Ge4HfMnNiZn2 (No. 38)
functional: r2SCAN meta-GGA
volume: 18 Å^3/atom

MnO5RuSr(111) slab (No. 5)
functional: r2SCAN meta-GGA
remark: may be polar
surface energy γ: 0.7 J m⁻²

Cu6HfO8 (No. 225)
functional: r2SCAN+U
volume: 13 Å^3/atom

scandium phosphide (No. 194)
functional: r2SCAN+rVV10
formation energy per atom: -1.5 eV/atom
measured: ScP (Fm-3m): formation enthalpy -343 kJ/mol (298 K, Knudsen effusion at 1767-2209 K)

V12Fe5B2 (Amm2)
functional: r2SCAN meta-GGA
maximum atomic magnetic moment μ_max: 2.59 Bohr magnetons
Js: 0.15 T
spin polarization ratio at the Fermi energy (absolute value): 9 %
energy gain of the FM state over the most stable alternative spin configuration: -14 meV per magnetic atom

SrV4O10 (P-1)
functional: r2SCAN+U
mass density: 3.89 g/cm3
E_hull (compound itself excluded from the hull): -8 meV atom⁻¹

Fe7MgO16V4 (No. 10)
functional: r2SCAN meta-GGA
shear modulus: 72 GPa
Young's modulus (Y): 192 GPa

CoFe2Pt(102) slab (No. 123)
functional: r2SCAN meta-GGA
surface energy γ: 2.3 J m⁻²

ClCr (No. 139)
functional: r2SCAN meta-GGA
magnetic moment per atom: 0.0 μB/atom

gallium phosphate (No. 215)
functional: r2SCAN meta-GGA
mass density: 4.64 g/cm3
E_hull (compound itself excluded from the hull): 257 meV atom⁻¹
E_coh: 4.99 eV/atom
measured: GaPO4 (α-quartz homeotype, P3121): density 3.57 g/cm³ (single crystal, 298 K)

As5Ir5Ta4 (No. 82)
functional: DFT (PBEsol)
bulk modulus K: 179 GPa

GeIr2O6 (P2/c)
functional: r2SCAN meta-GGA
volume: 11 Å^3/atom

CoFe7Hf4 (No. 164)
functional: r2SCAN meta-GGA
volume: 14 Å^3/atom

AlLu2N5W (No. 14), spin polarization neglected
functional: r2SCAN meta-GGA
volume: 14 Å^3/atom

AuF7Ru (No. 14)
functional: r2SCAN+rVV10
volume: 14 Å^3/atom

iron(II) titanate (No. 2)
functional: r2SCAN+U
magnetic moment per atom: 0.0 μB/atom

CoPt2Sc (No. 139)
functional: r2SCAN meta-GGA
shear modulus: 75 GPa
Young's modulus (Y): 198 GPa

Cu4I2O (No. 121)
functional: r2SCAN+rVV10
calculated band gap: 0.5 eV

InN2Sc2 (No. 194)
functional: r2SCAN meta-GGA
mass density: 5.56 g/cm3
E_hull (compound itself excluded from the hull): 377 meV atom⁻¹
E_coh: 5.37 eV/atom
N(EF): 0.38 per eV per atom

BNiTa(131) slab (No. 63), spin polarization neglected
functional: r2SCAN meta-GGA
surface energy γ: 3.0 J m⁻²

S5V2Zr (No. 2)
functional: r2SCAN+rVV10
remark: the magnetic order is undecided
maximum atomic magnetic moment μ_max: 1.88 Bohr magnetons
Js: 0.25 T
spin polarization ratio at the Fermi energy (absolute value): 100 %
energy gain of the FM state over the most stable alternative spin configuration: 0.0 meV per magnetic atom

GeNiO3 (No. 33)
functional: r2SCAN+U
calculated smallest valence-to-conduction band separation at the same k-point: 2.69 eV

CoO5Sr2Y (No. 123)
functional: r2SCAN+U
formation energy per atom: -2.7 eV/atom

K2C2N8·2H2O (P21/c)
functional: the RPA on the volume (on r2SCAN's orbitals)
RPA atomic volume: 11.76 Å^3/atom

Sr2LaScO5 (C2)
functional: r2SCAN meta-GGA
volume: 15 Å^3/atom

NNiTi5 (No. 12)
functional: r2SCAN meta-GGA
volume: 14 Å^3/atom

Fe3NNi (No. 221)
functional: r2SCAN meta-GGA
magnetic moment per atom: 1.8 μB/atom
measured: saturation moment per atom 1.43 μB (powder)

O7V2W (No. 4)
functional: r2SCAN+U+rVV10
formation energy per atom: -2.3 eV/atom

Ga4In3O24V9 (No. 164)
functional: r2SCAN+U
calculated band gap: 1.2 eV

Co3NdSr (No. 36)
functional: r2SCAN meta-GGA
remark: 4f moments left out
magnetic moment per atom: 0.0 μB/atom

AlCr2Ta (No. 225)
functional: r2SCAN meta-GGA
magnetic moment per atom: 1.0 μB/atom

Fe3Nb5 (No. 229)
functional: r2SCAN meta-GGA
mass density: 8.43 g/cm3
E_hull (compound itself excluded from the hull): 106 meV atom⁻¹
E_coh: 5.69 eV/atom
N(EF): 0.77 per eV per atom